Calculated properties

MgMo2Si2 [P4/mbm], (301) surface by DFT (r2SCAN) => electron work function 4.3 eV
Mo2N [I41/amd] by DFT (r2SCAN) => volume per atom 12 Å^3/atom [expt.: volume 11.76 Å³/atom (diffraction)]
AgMg3PdP3O12 [C2/c, monoclinic] by r²SCAN+rVV10 => calculated direct gap Eg^dir 1.44 eV
Hf23BiO48 [F222, orthorhombic] by hybrid DFT (HSE06) => calculated band gap 1.9 eV